[PBEsol] Si2CGe [P-4m2], neutral antisite silicon on the carbon sublattice (Si_C), supercell of 32 atoms: density of states within about 0.4 eV of the Fermi level = 0.175 states/eV per atom
[LDA] (111) L12 Fe3Ge surface, film thickness 4.1 Å (remark: doubtful: it includes the strain energy of another functional's geometry): surface energy = 2.08 J/m²
[vdW-DF-cx] AlNbN2Br2 [Pm], atomically thin sheet, 1 ML: formation energy = -1.10 eV per atom
[PBE] Au3CuNi2Sn2 [Amm2]: density of states within about 0.4 eV of the Fermi level = 0.500 states/eV per atom
[SevenNet-l3i5 (machine-learned potential)] Ac3In [P6_3/mmc], neutral actinium vacancy (V_Ac), 24-site supercell, μ_Ac at the Ac-rich limit: formation energy = 0.39 eV
[PBEsol] Mg [Fm-3m], (001) surface, 6.8 Å film: work function = 3.45 eV; vs measured: Mg (P63/mmc): work function 3.6 eV (W0 in W = W0 + alpha T, extrapolated to 0 K, thermionic emission)
[PBEsol] Te2S [C2], tellurium-site antimony (Sb_Te), on 1 of 16 sublattice sites: substitution energy = -0.03 eV
[LDA] (101) PdPb2 surface [I4/mcm], film thickness 11.3 Å (remark: doubtful: it includes the strain energy of another functional's geometry): surface energy = 0.79 J/m²
[r²SCAN+D3(BJ)] Bi2O2Te, (101) slab, around 8 Å in thickness, indices relative to the ordered structure's axes: calculated band gap = 1.25 eV
[SevenNet-l3i5 (machine-learned potential)] Mg3CdZn4O8 [R-3m]: formation energy = -1.75 eV per atom
[rev-vdW-DF2] PbSnO2 [P4mm], atomically thin sheet, 3-layer (remark: doubtful): ionization energy = 5.60 eV
[PBEsol+D3(BJ)] (11-20) In5PAsSb3 surface [R3m], film thickness 4.5 Å (remark: doubtful: it includes the strain energy of another functional's geometry): surface energy = 0.61 J/m²
[HSEsol] Mg2CdHg2S5 [I-4m2], (100) surface, 4.1 Å film (remark: doubtful: the cells may differ in a second way, such as a distortion that only some of them made, so their differences needn't come from the stated change): calculated band gap = 2.79 eV
[PBEsol] (010) Li2Ga2Se3S surface [Cm], film thickness 9.8 Å: surface energy = 0.22 J/m²
[PBE+SOC] (0001) hcp Ag surface [P6_3/mmc], film thickness 7.3 Å (remark: doubtful: it includes the strain energy of another functional's geometry): surface energy = 0.90 J/m²; vs measured: Ag (Fm-3m): mean surface energy 1.13 J/m² (solid-vapor)
[revPBE+D3(BJ)] InGaPAs [R3m], (11-20) surface, 8.3 Å film: ionization energy = 5.07 eV
[PBEsol] (010) CdHg4ZnSe6 surface [Cm], film thickness 12.8 Å: surface energy = 0.20 J/m²
[r2SCAN] Ge3Si3N8 [Pm], Ce substituting for Si (site 2 of 3), 1 in 6 (remark: doubtful: it includes the strain energy of another functional's geometry): substitution energy = 2.34 eV
[MACE-MPA-0+D3(BJ) (machine-learned potential)] Mo2S2SeTe [P3m1], neutral selenium vacancy (V_Se), vs. pure elements, 24 atoms/cell: formation energy = 2.83 eV
[r2SCAN] 3C-SiC [F-43m], carbon-site nitrogen (N_C), doped with 3.7% nitrogen (remark: doubtful): net spin moment of the cell = 0.000 μB, largest spin moment on one atom = 0.000 μB
[r²SCAN+D3(BJ)] (110) Sr2HfSiO6 surface [Fm-3m], film thickness 8.2 Å: electron affinity = 3.70 eV
[PBE0] (100) NaScZn4N4 surface [P2/m], film thickness 5.8 Å: ionization energy = 4.43 eV
[r²SCAN+D3(BJ)] monoclinic InSe [C2/m], atomically thin sheet, 2-layer: electron affinity = 3.80 eV; vs measured: InSe (layered, R3m): electron affinity 4.45 eV (few layers)
[rev-vdW-DF2] GeBiSbS4 [R3m], sheet, 1 layer: mean distance to the nearest neighbour = 2.710 Å, height between the outermost atoms = 9.744 Å, lattice constant a = 3.922 Å